First-principles data

Formula & Space group & Case & Theory & Remark & Result & experiment \\
\hline
Ge₄SSeTe₂ & P2/m & - & optB88-vdW & - & volume 25.1 Å³ per atom & - \\
marcasite-type iron diselenide & Pnnm, no. 58 & - & DFT-LDA & doubtful & calculated smallest direct gap 0.885 eV & - \\
beta-tin germanium & - & - & DFT (PBE) & - & volume 19.3 Å³ per atom & Ge (Fd-3m): volume = 22.64 Å³/atom (298 K, diffraction) \\
lithium lead nitride LiPbN & P4$_{2}$/mmc, no. 131 & under an applied pressure of 6 GPa & DFT (PBE) & - & change in volume -8.379 % & - \\
Ir$_{6}$TaGeSi & P$\bar{6}$, no. 174 & - & DFT (PBEsol) & - & volume 14.2 Å³ per atom & - \\
molybdenum vanadium selenide MoVSe$_{4}$ & - & 2D slab & r2SCAN meta-GGA & - & density of states within about 0.2 eV of the Fermi level 0.576 states/eV per atom & - \\
zirconium tungsten silicide Zr$_{4}$WSi$_{5}$ & R$\bar{3}$m, no. 166 & - & PET-MAD-S 1.6 (machine-learned potential) & - & lowest optical phonon at the zone centre (negative if imaginary) 79.80 cm⁻¹ & - \\
MgCdS2 & R3m & +2% biaxial strain in the (0001) plane, other dimensions held & PET-OMat-S (machine-learned potential) & - & lowest optical phonon at the zone centre (negative if imaginary) 64.96 cm⁻¹ & - \\